Calculated properties

r2SCAN+rVV10 gives NaAlSiO4 in P1 (ISPIN = 1) a volume of 13.7 Å³/atom. Experimentally, NaAlSiO4 (P32) has a volume of 13.44 Å³/atom (300 K, diffraction).
DFT-PBEsol gives CuAu2 in I4/mmm a phonon-limited resistivity at 300 K along the best direction of 3.06 μΩ cm, a ratio of the highest to the lowest resistivity by direction of 1.04, a phonon-limited resistivity at 77 K by Ziman's formula of 0.64 μΩ cm, a rise of the phonon-limited resistivity with temperature at 300 K of 0.34 % per K, a Drude lifetime of the electrons at 300 K of 23.3 fs and a plasma energy in PBEsol of 8.24 eV.
DFT (r2SCAN) gives TiSnO4 in Cmm2 a net moment of 0.00 μB/atom.
DFT (r2SCAN) predicts that AlP3 in Im-3 has a net moment of 0.00 μB/atom.